First-principles data

With r²SCAN, we obtain for Pb2HfTiO6 (space group P4/mmm) an enthalpy of formation of -2.6 eV per atom. With PBE, we obtain for Tm2NiGa5Sn2 (space group P4mm) an enthalpy of formation of -0.3 eV per atom. With SevenNet-l3i5 (machine-learned potential), we obtain for KCdCl3 (space group Pm-3m) an enthalpy of formation of -1.5 eV per atom. Experimentally, KCdCl3 (Pnma) has a formation enthalpy of -844.7 kJ/mol (298 K, quoted from Glushko's handbook). Calculations on CdP2 (space group I4122) with r²SCAN yield an enthalpy of formation of -0.2 eV per atom. With rev-vdW-DF2, we obtain for WNbSe2Te2 (space group P-6m2) an enthalpy of formation of -0.5 eV per atom. With PBEsol, we obtain for RuNi (space group P4/mmm) an enthalpy of formation of 0.2 eV per atom. Calculations on Mg2Cd2CaZnO6 (space group Cm) with r²SCAN+D3(BJ)-ATM yield an enthalpy of formation of -2.1 eV per atom. With MS2, we obtain for NaLaZr2O6 (space group Amm2) (remark: doubtful: it includes the strain energy of another functional's geometry) an enthalpy of formation of -3.2 eV per atom.